Crystal	Symmetry	System	Method	Remark	Result	observed
BaMnO3 (barium manganese trioxide)	P63mc, #186	-	DFT (PBEsol)	not the ground state	density 5.894 g/cm³; mean distance to the nearest neighbour 2.088 Å; lattice constant a 5.673 Å; lattice constant c 4.858 Å; shortest distance from Mn to another atom 1.898 Å	density 6.06 g/cm³ (α, BaNiO3 type, pycnometry), a = 5.7, c = 4.816 Å (powder X-ray diffraction)
hexagonal InNi2	P63/mmc, #194	-	DFT (PBE)	-	density 9.077 g/cm³; mean distance to the nearest neighbour 2.539 Å; lattice constant a 4.320 Å; lattice constant c 5.257 Å; mean distance from the Ni site to its first shell of neighbours 2.750 Å	a = 4.18, c = 5.13 Å (B82)
ordered In0.5Ga0.5N	P3m1, #156	-	DFT (PBE)	-	density 6.346 g/cm³; mean distance to the nearest neighbour 2.017 Å; lattice constant a 3.398 Å; lattice constant c 5.562 Å; mean distance from the N site to its 4 nearest neighbours 2.085 Å	-
BN (boron nitride)	P63/mmc, #194	initially NiAs-type	rev-vdW-DF2	-	density 3.798 g/cm³; mean distance to the nearest neighbour 1.757 Å; lattice constant a 2.496 Å; lattice constant c 4.023 Å; shortest distance from B to another atom 1.757 Å	BN (hexagonal B12): density 2.25 g/cm³ (X-ray density)
SnSiO3	Amm2, #38	-	DFT-LDA	-	density 5.088 g/cm³; mean distance to the nearest neighbour 1.878 Å; lattice constant a 3.863 Å; lattice constant b 5.785 Å; lattice constant c 5.690 Å; mean distance from the Si site to its first shell of neighbours 1.731 Å	-
Zr2TiPb3O9	Cmmm, #65	-	DFT (r2SCAN)	-	density 8.005 g/cm³; mean distance to the nearest neighbour 2.117 Å; lattice constant a 5.801 Å; lattice constant b 17.49 Å; lattice constant c 4.073 Å; mean distance from the Ti site to its 6 nearest neighbours 1.977 Å	-
KSbP2	Fd-3m, #227	-	DFT (PBE)	-	density 1.960 g/cm³; mean distance to the nearest neighbour 3.052 Å; lattice constant a 11.47 Å; mean distance from the K site to its 20 nearest neighbours 4.841 Å	-
HfSiC2	Pmm2, #25	-	DFT (PBEsol)	-	density 7.793 g/cm³; mean distance to the nearest neighbour 1.830 Å; lattice constant a 2.636 Å; lattice constant b 3.043 Å; lattice constant c 6.126 Å; mean distance from the Hf site to its 2 nearest neighbours 2.279 Å	-
FeCoC4	R-3m, #166	-	DFT (PBEsol)	-	density 5.866 g/cm³; mean distance to the nearest neighbour 1.956 Å; lattice constant a 3.301 Å; lattice constant c 14.65 Å; mean distance from the Fe site to its 8 nearest neighbours 1.963 Å	-
TiSn	P-6m2	-	DFT (PBE)	-	density 4.726 g/cm³; mean distance to the nearest neighbour 2.777 Å; lattice constant a 4.810 Å; lattice constant c 2.921 Å; mean distance from the Ti site to its 4 nearest neighbours 2.813 Å	-
ReO3-type tungstic oxide	-	+0.5% biaxial strain parallel to (001)	DFT (PBEsol)	-	density 6.945 g/cm³; mean distance to the nearest neighbour 1.905 Å; shortest distance from W to its first shell of neighbours 1.899 Å; longest distance from W to its first shell of neighbours 1.910 Å; strain normal to the (001) plane -0.070 %	unstrained WO3 (P21/c): density 7.16 g/cm³ (crystalline, approximate)
ordered Sn0.875Ge0.125	P-43m, #215	-0.75% biaxial strain parallel to (110)	DFT (PBE)	-	density 5.395 g/cm³; mean distance to the nearest neighbour 2.778 Å; shortest distance from Sn to its first shell of neighbours 2.729 Å; longest distance from Sn to its first shell of neighbours 2.864 Å; strain normal to the (110) plane 0.513 %	-
rhombohedral BiAlO3	R3c	-	DFT (PBE)	-	density 8.228 g/cm³; mean distance to the nearest neighbour 1.985 Å; lattice constant a 5.427 Å; lattice constant c 13.48 Å; mean distance from the Al site to its 6 nearest neighbours 1.950 Å	density 8.201 g/cm³ (perovskite, from unit-cell volume), a = 5.375, c = 13.393 Å (trigonal)
B1 indium(III) nitride	-	-	DFT (PBEsol)	-	density 8.510 g/cm³; lattice constant a 4.650 Å	InN (P63mc): density 6.81 g/cm³ (298 K)
Ag4ScLu3	Im-3m, #229	-	DFT (PBE)	-	density 9.402 g/cm³; mean distance to the nearest neighbour 3.062 Å; lattice constant a 7.072 Å; mean distance from the Lu site to its 8 nearest neighbours 3.062 Å	-
ordered AlAs0.5P0.5	R3m, #160	-	DFT (PBEsol)	-	density 3.064 g/cm³; mean distance to the nearest neighbour 2.393 Å; lattice constant a 3.942 Å; lattice constant c 19.32 Å; mean distance from the As site to its 4 nearest neighbours 2.439 Å	-